Calculated properties

Sb2AsTe (space group R-3m); DFT-r2SCAN; atomic volume: 27.7 Å³/atom
orthorhombic MoYN3 (space group No. 33); DFT-r2SCAN; atomic volume: 12.2 Å³/atom
trigonal Hf2ScC3 (space group No. 164); DFT-r2SCAN; atomic volume: 12.6 Å³/atom
HgIn2Se3 (space group R3m); r2SCAN+rVV10; atomic volume: 29.5 Å³/atom
monoclinic BaLiBO3 (space group No. 14); DFT-r2SCAN; atomic volume: 12.6 Å³/atom [experiment: volume 12.51 Å³/atom (diffraction)]
Na3Sb (space group P63/mmc); HSE06+D3; atomic volume: 26.6 Å³/atom [experiment: volume 29.48 Å³/atom (diffraction)]
TiWC2 (space group R-3m); DFT-r2SCAN; atomic volume: 10.2 Å³/atom
monoclinic TaCuO3 (space group No. 12); PBE0; atomic volume: 14.1 Å³/atom
FeBi2 (space group I4/mcm); DFT-r2SCAN; atomic volume: 23.9 Å³/atom
hexagonal InHgMg (space group No. 189); DFT-r2SCAN; atomic volume: 22.7 Å³/atom
orthorhombic V4CaO10 (space group No. 25); r2SCAN+U; atomic volume: 13.0 Å³/atom
Mg3NiO4 (space group Pm-3m); DFT-r2SCAN; atomic volume: 9.2 Å³/atom